Computed values

| formula | symmetry | functional | result | observed |
|---|---|---|---|---|
| D1a WNi4 | - | rMS-RPBEl | volume 11 Å³ per atom | volume 11.67 Å³/atom (diffraction) |
| KTlGe | P-6m2 | HSE06 | theoretical band gap 0.0 eV | - |